Calculated properties

CdI2-type GeI<sub>2</sub>, using the r2SCAN-rVV10 relaxed structure by QSGW with the vertex => calculated lowest direct bandgap 2.88 eV [experiment: band gap 2.59 eV (optical measurement)]
matlockite-type BaClF by HSE06 => calculated lowest direct bandgap 6.84 eV
γ-Ni<sub>31</sub>Si<sub>12</sub> by r²SCAN+rVV10 => spin magnetic moment of Ni 0.00 μ_B
Pr<sub>2</sub>Te<sub>4</sub>O<sub>11</sub> (C2/c, monoclinic) by vdW-DF-cx => formation enthalpy -1.89 eV/atom
monazite-type CePO<sub>4</sub> by LDA => formation enthalpy -3.23 eV/atom [experiment: formation enthalpy -1964 kJ/mol (powder, 298 K, oxide melt solution calorimetry)]
AuI (gold iodide) (P4<sub>2</sub>/ncm, tetragonal) by r²SCAN+D4 => volume per atom 32.8 Å³ per atom [experiment: volume 32.48 Å³/atom (diffraction)]
LiYF4 (I41/a), on the r2SCAN structure by G₀W₀@PBE => calculated lowest direct bandgap 12.14 eV [experiment: band gap 10.0 eV (scheelite)]
Bi<sub>2</sub>O<sub>2</sub>Se (I4/mmm, tetragonal) by r²SCAN+D4 => static relative permittivity 347.0 [experiment: static permittivity 500 (single crystal, in the basal plane, infrared reflectivity fit)]